First-principles data

Crystal; Symmetry; Case; Functional; Remark; Calculated band gap [eV]; experiment
monoclinic Sb2O5; P2_1/c; under biaxial strain of +1.6% in the (100) plane, other dimensions fixed; HSE; -; 1.67; Sb2O5 (phase not stated): band gap 3.0 eV (anodic passive film on the metal)
tetragonal ordered Ba0.5Ca0.5TiO3; P4/mmm; fixed SrCaTi2O6 cell; AM05+U; -; 2.45; -
Ti8CN3; C222; at 8 GPa; GGA-PBE; -; 0.00; -
ZnGeN2; P3m1; -; HSE; -; 0.53; ZnGeN2 (Pna21): band gap 3.2 eV (powder, diffuse reflectance at room temperature)
trigonal ordered Ga0.75Al0.25P; P3m1; -; PBE0@PBE; doubtful: the step to a band edge, which was taken from another method's bands, may not hold here; 2.84; -
Al4SeS3; P-6m2; -; HSE; -; 2.05; -
rhombohedral ScIn3O6; R3; ε = -3% along [0001], all other strain components zero; GGA-PBEsol; -; 2.22; -
orthorhombic AlB3N4; Pmm2; -; GFN1-xTB (tight binding); doubtful: it relaxed to a cell whose proportions differ from the given one's by over 8%; 0.64; -